Calculations on Cs5GdO4 (Cmc21, #36) with r2SCAN yield a computed band gap of 1.93 eV.

With r2SCAN, we obtain for Mg2Ni3Si (R-3m, #166) a density of 5.41 g/cm³, an energy above competing phases of -35 meV/atom, a cohesive energy of 4.12 eV/atom and a states at Fermi level of 0.37 per eV per atom.

With VASP (PBEsol), we obtain for ZnTe with 10% CdTe, doped with 10^20 cm⁻³ P, grown at 650 °C with anion share 0.4 and 10^−1 bar of hydrogen, annealed at 400 °C (remark: in holes, at the solubility limit) a log10 of the doping limit per cm³ of 19.60.

Calculations on the (0 0 1) facet of ScSBr (Pmmn, #59) with r2SCAN+rVV10 yield a semilocal electron affinity of 4.60 eV and a semilocal ionisation energy of 7.01 eV.

With GW (G0W0@r2SCAN), we obtain for ZnBe2O3 (Imm2) a computed band gap of 6.16 eV.

With r2SCAN, we obtain for ZrAu2Zn (Fm-3m, #225) a volume of 17.8 Å³/atom.

Calculations on YF3 (P63/m, #176) with r2SCAN yield a volume of 13.3 Å³/atom. As measured, YF3 (Pnma) has a volume of 11.95 Å³/atom (diffraction).

Calculations on Al on Al(100), at 150 K and 0.1 ML/s with PBE barriers and bonds in kinetic Monte Carlo yield a log10 of the islands per cm² of 13.41 and a seed left bare at 1 ML of 18.0 %.

With r2SCAN, we obtain for LaPdGe (Pmmn) a net moment of 0.00 μB/atom.

With r2SCAN+rVV10, we obtain for the (111) surface of BaPb3 (Pm-3m) a work function of 3.02 eV.

Calculations on Hg knocked out of InAs at +1.5% strain with VASP (LDA) yield a displacement threshold of 5.91 eV, a least electron energy that displaces of 391 keV, a barrier against return of 0.237 eV and a pair's relaxation volume of -11.3 Å³.

With r2SCAN, we obtain for ThMnGe3 (I4mm) an energy of formation of -0.39 eV/atom.

With BEEF-vdW, we obtain for La2GeI2 (R-3m, #166) (compare: elements) a formation energy in BEEF-vdW of -1.304 eV per atom and a spread of the formation energy over BEEF-vdW's ensemble of 0.103 eV per atom.

Calculations on antiperovskite Mn3RhN (Pm-3m) with r2SCAN yield a net moment of 0.00 μB/atom.

With r2SCAN, we obtain for LaCu2 (P6/mmm, #191) a density of 7.13 g/cm³, an energy above competing phases of -32 meV/atom, a cohesive energy of 4.10 eV/atom and a states at Fermi level of 0.58 per eV per atom.

Calculations on the (0001) facet of ZrNBr (R-3m, #166) with HSE06, with the vacuum from r2SCAN+rVV10 yield an ionisation energy by HSE06 of 6.80 eV and an electron affinity by HSE06 at the most stable face of 4.41 eV.

Calculations on 12 nm of silicon doped to 2×10²⁰ cm⁻³ with phosphorus over a background boron concentration of 1×10¹⁷ cm⁻³ following a 0.7 s anneal at 950 °C with r2SCAN solubility by mass action in a pair-diffusion simulation yield an active dopant at the surface of 11.9 10¹⁹ cm⁻³.

With r2SCAN, we obtain for Eu2(CN2)F2 (P-3m1, #164) a volume of 16.5 Å³/atom.

With r2SCAN, we obtain for the (0 0 1) facet of LaNi2Si2 (I4/mmm, #139) (no spin) a work function of 1.73 eV.

With our DFT code (PBE), we obtain for Pt/Ni/Ru(0001) at 0 °C a lowest exchange energy with the second layer of 0.33 eV, a M-CO stretch of atop CO of 472 cm⁻¹, a desorption temperature of 375 K and a CO coverage of 0.50 ML.

Calculations on GaInSb2 deformed to −2% strain with VASP (HSE06, coarse mesh) yield a radiative coefficient B of 1.44 10⁻¹⁰ cm³/s, a log10 of the direct hole Auger coefficient Cp of -26.14 cm⁶/s and a height of the lowest X or L valley of 0.231 eV.

Calculations on RhOF (Pna21, #33) with r2SCAN yield a net moment of 0.00 μB/atom.

With our DFT code (r2SCAN), we obtain for GaP with 40% GaAs, doped with 10^19.24 cm⁻³ Be, grown at 1000 °C with anion share 0.8 and 10^−2 bar of hydrogen, annealed at 500 °C a log10 of the holes per cm³ of 19.24, an acceptor level of 0.0316 eV and a supersaturation of -0.445 eV.

Calculations on the (1 1 1) facet of YMgCu4 (F-43m, #216) with r2SCAN yield a surface energy of 1.46 J/m2.